La₃YO₆ (space group Ia3̄) / HSE06 hybrid DFT / volume: 17 Å³ per atom
B2OS2 (space group P63/mmc) / rev-vdW-DF2 / net moment: 0.0 μB per atom
BaMnAlF₇ (space group C2/c) / r²SCAN+U / net moment: 0.0 μB per atom
Sr₄LaIr (space group I4/m) / r2SCAN meta-GGA / energy of formation: -0.3 eV per atom
PbHfO₄ (space group P2₁2₁2) / HSE06 hybrid DFT / calculated band gap: 2.9 eV
NaAg3Sc4S8 (space group C2) / r2SCAN meta-GGA / volume: 20 Å³ per atom
Ti₄VC₄N (space group I4/m) / r2SCAN meta-GGA / bulk modulus: 269 GPa
Al₄Ge₂SiBS₄ (space group P3m1) / r2SCAN meta-GGA / energy of formation: -0.6 eV per atom
Y₃InS₂ (space group P6₃/mmc) / r2SCAN meta-GGA / density: 5.16 g/cm³ / energy above competing phases: 27 meV/atom / cohesive energy: 5.14 eV/atom / states at Fermi level: 0.51 per eV per atom
ZnIn₃SnP₅ (space group C222), temperature: 300 / Boltzmann equation in the hybrid HSE06 / mean lattice thermal conductivity at 300 K by the Boltzmann equation in HSE06: 35.11 W/(m K) / lattice thermal conductivity in its worst direction at 300 K by the Boltzmann equation in HSE06: 30.93 W/(m K) / ratio of the best direction's lattice thermal conductivity to the worst's at 300 K by the Boltzmann equation in HSE06: 1.22 / mean width of the phonons, as a share of their frequency, in HSE06 at 300 K: 0.3 %
CaNbO₃ (space group Pnma) / r2SCAN meta-GGA / plasma energy in r2SCAN: 4.06 eV / resistivity at 300 K of a square wire 8 nm wide in r2SCAN: 35.9 μΩ cm / phonon-limited resistivity at 77 K by Ziman's formula in r2SCAN: 1.58 μΩ cm / Drude lifetime of the electrons at 300 K in r2SCAN: 12.4 fs / rise of the phonon-limited resistivity with temperature at 300 K in r2SCAN: 0.463 % per K / ratio of the highest to the lowest resistivity by direction in r2SCAN: 1.25
MgRh₂TiO₆ (space group R3) / r²SCAN+U / shear modulus: 83 GPa / Young's modulus: 221 GPa
BiScSe (110) (space group P4/nmm) / r²SCAN+rVV10 / surface energy: 0.6 J/m²
diamond-cubic Ge (space group Fd3̄m) / r2SCAN meta-GGA / net moment: 0.0 μB per atom
K₂ZrO₃ (space group P6₃/mcm) / HSE06+D3 / calculated band gap: 5.8 eV
Co₃PtSi₄ (21̄1̄3) (space group R3), without spin polarization / r2SCAN meta-GGA / surface energy: 1.4 J/m²
cinnabar-type HgSe (space group P3221) / r²SCAN+rVV10 / shear modulus: 14 GPa / Young's modulus: 36 GPa [lab value: HgSe (F-43m): shear modulus = 14.8 GPa (isotropic average of measured elastic constants)]
NiRu3Al4 (space group P4/mmm), spin-orbit: if heavy / r2SCAN meta-GGA / phonon-limited resistivity at 300 K along the best direction in r2SCAN, with any correction for spin-orbit coupling: 9.90 μΩ cm / ratio of the highest to the lowest resistivity by direction in r2SCAN, with any correction for spin-orbit coupling: 2.84 / phonon-limited resistivity at 77 K by Ziman's formula in r2SCAN, with any correction for spin-orbit coupling: 1.66 μΩ cm / rise of the phonon-limited resistivity with temperature at 300 K in r2SCAN, with any correction for spin-orbit coupling: 0.375 % per K / Drude lifetime of the electrons at 300 K in r2SCAN, with any correction for spin-orbit coupling: 11.7 fs / plasma energy in r2SCAN, with any correction for spin-orbit coupling: 5.76 eV
MnCu₄Sn (space group F4̄3m) / r2SCAN meta-GGA / volume: 14 Å³ per atom
KSbS₂ (space group C2/c) / r²SCAN+rVV10 / volume: 27 Å³ per atom
Ni₃W₄S₈Br₆ (space group P312) / r²SCAN+rVV10 / density: 6.13 g/cm³ / energy above competing phases: 13 meV/atom / cohesive energy: 4.70 eV/atom
half-Heusler MgPtSn / r2SCAN meta-GGA / least plasma energy over polarisations: 7.36 eV / ratio of the second-greatest to the greatest of the three principal plasma energies: 1 / share of sunlight that a flat surface absorbs: 24 % / transmittance of daylight through a film 10 nm thick: 61 % / plasmonic quality −ε1/ε2 at 633 nm: 3.04 / reflectance at 633 nm: 85 %
Nd2BiTe4 (space group Imma) / r²SCAN+rVV10 / density: 6.58 g/cm³ / energy above competing phases: 135 meV/atom / states at Fermi level: 0.40 per eV per atom
Ni3Sb (space group Pmmn) / r2SCAN meta-GGA / density: 9.87 g/cm³ / energy above competing phases: 34 meV/atom / cohesive energy: 4.20 eV/atom / states at Fermi level: 0.70 per eV per atom